Simulation summary

compound & space group & system & measured & theory & remark & formation enthalpy [eV per atom] \\
\hline
dolomite CaMg(CO$_3$)$_2$ & R$\bar{3}$, #148 & on the r2SCAN structure & formation enthalpy = -2324.5 kJ/mol (dolomite, 298 K) & RPA & - & -2.4 \\
strontianite (SrCO$_3$) & - & - & formation enthalpy = -1218 kJ/mol, or -2.525 eV/atom (strontianite, 298 K) & PET-MAD (a learned potential that was trained on r2SCAN), at its own relaxed structure and not DFT's & - & -2.5 \\
cementite (Fe$_3$C) & - & - & formation enthalpy = 25.1 kJ/mol (298 K) & GGA-PBEsol & - & 0.0 \\
monoclinic KClO3 & P21/m & - & formation enthalpy = -397.7 kJ/mol (298.15 K, National Bureau of Standards evaluation of thermochemical measurements) & SCAN & - & -0.8 \\
Bi$_3$(TeO$_6$)(BO$_3$) & P6$_3$, #173 & - & - & HSE06, corrected for spin-orbit coupling & - & -1.3 \\
K$_2$ZnSn$_2$Se$_6$ & P4/ncc, #130 & - & - & vdW-DF-cx & - & -0.7 \\
NbAu$_2$ & P6/mmm, #191 & - & - & GGA-PBEsol & - & -0.2 \\
pyrophanite (MnTiO3) & R-3 & - & formation enthalpy = -1359 kJ/mol, or -2.817 eV/atom (hexagonal, 298 K) & GGA-PBE & - & -2.4 \\
CdI2-type NiTe$_2$ & - & - & formation enthalpy = -21 kcal/mol (298 K) & LDA & - & -0.3 \\
zinc-blende ZnS & F-43m & - & formation enthalpy = -205.98 kJ/mol (298 K, more stable of two crystalline forms) & GGA-PBE & - & -0.8 \\
Ruddlesden-Popper Sr2TiO4 & I4/mmm & - & formation enthalpy = -2288 kJ/mol (298 K, Kubaschewski's thermochemical tables) & r2SCANh & - & -3.4 \\
szomolnokite (FeSO4·H2O) & C2/c & - & formation enthalpy = -1243 kJ/mol for FeH2SO5 (298.15 K, compiled experimental value) & RPBE & - & -1.0 \\
kesterite Cu2GeS4Zn & - & - & - & GGA-PBEsol & - & -0.5 \\
ThSi & Pnma, #62 & - & formation enthalpy = -126 kJ/mol (298 K) & r²SCAN & - & -0.7 \\
chalcanthite (CuSO$_4$·5H$_2$O) & - & - & formation enthalpy = -2279.7 kJ/mol for CuSO4(H2O)5 (chalcanthite, 298 K) & r²SCAN & - & -1.1 \\
Fe2GeO4 & Fd-3m & - & - & rVV10 & - & -1.4 \\
spinel-type K$_2$Zn(CN)$_4$ & - & - & formation enthalpy = -100 kJ/mol (298 K) & PBE+D3 & - & -0.1 \\
PdSe & P4$_2$/mbc, #135 & - & - & r2SCAN+D3 & - & -0.4 \\
CrF$_2$ & P2$_1$/c, #14 & on the r2SCAN+U structure & formation enthalpy = -761.5 kJ/mol, or -2.6308 eV/atom (298 K) & RPA & from antiferromagnetic bcc Cr and F₂ molecules & -2.6 \\
Ba2TiO4 & P21/c & - & formation enthalpy = -2243 kJ/mol (298 K) & RPBE & - & -2.9 \\
marcasite-type RuSb$_2$ & - & - & formation enthalpy = -50.39 kJ/mol, or -0.1741 eV/atom (powder, high-temperature direct synthesis calorimetry) & GGA-PBEsol & - & -0.3 \\
iseite (Mn$_2$Mo$_3$O$_8$) & - & - & - & PBE+U & it relaxed far from the starting structure & -2.0 \\
fluorite UO$_2$ & - & - & formation enthalpy = -1085.2 kJ/mol (298 K) & HSE06, corrected for spin-orbit coupling & - & -3.8 \\
CsCl-type LuPd & Pm$\bar{3}$m, #221 & - & - & vdW-DF3-opt2 & - & -0.9 \\